{"formula": "RuNi4", "sg": "R-3m", "xc": "r2SCAN", "remark": "without LO-TO splitting", "maximum zone-center phonon frequency (no LO-TO splitting) [cm^-1]": 285}
{"formula": "cubic ReO3", "case": "at a pressure of 12 GPa", "xc": "HSEsol", "remark": "without LO-TO splitting", "maximum zone-center phonon frequency (no LO-TO splitting) [cm^-1]": 820}
{"formula": "K5H4I", "sg": "#71", "xc": "LAK", "remark": "doubtful: it includes the strain energy of another functional's geometry", "ΔEf [eV atom⁻¹]": -0.55}
{"formula": "NaScOsH6", "sg": "F-43m", "xc": "HLE16", "electron effective mass m* [mₑ]": 2.82}
{"formula": "inverse Heusler Fe2CoGa", "xc": "HSE06", "computed bandgap energy [eV]": 0.00}
{"formula": "alpha-TeO2", "case": "ε_biax = -3% in the (110) plane, all other strains zero", "xc": "HISS", "computed direct gap Eg,dir [eV]": 4.763, "lab value": "unstrained TeO2 (alpha-TeO2 (paratellurite), P41212): smallest direct gap = 3.79 eV (powder, diffuse reflectance spectroscopy)"}
{"formula": "Pb2Sn2Se2STe", "sg": "#47", "xc": "HSE06", "remark": "doubtful: the cell and its end members may not have kept one structure", "alloy formation enthalpy from the Pmmm parent compounds Pb2Sn2Se3Te and Pb2Sn2S3Te [meV/atom]": 0.486}
{"formula": "ZrAgSn", "sg": "I4mm", "xc": "PBEsol", "elastic stiffness constant C44 [GPa]": 36.80, "ħω_p (directional average) [eV]": 4.528, "unscreened plasma energy in the basal plane [eV]": 5.066, "ħω_p,c [eV]": 3.190, "mean ρ0 × λ over crystal directions [10⁻¹⁶ Ω m²]": 12.71, "basal-plane ρλ [10⁻¹⁶ Ω m²]": 10.26}
{"formula": "LaMnSbO6", "sg": "#149", "case": "ε_biax = -3% in the (10-10) plane, all other strains zero", "xc": "mTASK", "computed bandgap energy [eV]": 2.78}
{"formula": "niobium molybdenum silicide NbMo4Si", "sg": "#38", "xc": "r2SCAN", "density of electronic states g(E) within roughly 0.2 eV on either side of the Fermi level [states/eV per atom]": 0.787}
{"formula": "zirconium titanium silicide ZrTiSi", "sg": "#129", "xc": "PBEsol", "lowest ω_opt(Γ) (< 0 if imaginary) [cm^-1]": 144.2, "phonon resistivity ρph perpendicular to c at room temperature [uOhm cm]": 29.29, "phonon-limited resistivity along the c axis at room temperature [uOhm cm]": 64.78, "λe-ph": 0.419, "300 K electron mean free path [nm]": 3.591}
{"formula": "NiZn2", "sg": "P-3m1", "xc": "r2SCAN", "computed bandgap energy [eV]": 0.00}
{"formula": "TiTa2Ru", "sg": "F-43m", "case": "at 9 GPa", "xc": "AM05", "atomic volume [Å³ per atom]": 15.2}
{"formula": "TiNH", "sg": "F-43m", "xc": "LDA", "atomic volume [Å³ per atom]": 8.1}
{"formula": "Mg4IrNiIn2 intermetallic", "sg": "#187", "xc": "PBEsol", "density of electronic states g(E) within roughly 0.2 eV on either side of the Fermi level [states/eV per atom]": 0.541, "polycrystalline shear modulus in the Voigt-Reuss-Hill approximation [GPa]": 30.51, "isotropic Young's modulus in the Voigt–Reuss–Hill (VRH) scheme [GPa]": 81.46, "elastic stiffness constant C11 [GPa]": 147.2, "elastic stiffness constant C12 [GPa]": 94.80, "elastic stiffness constant C13 [GPa]": 37.98}
{"formula": "rubidium silver bromide RbAgBr2", "sg": "#129", "xc": "PBEsol+D3(BJ)", "computed bandgap energy [eV]": 1.67}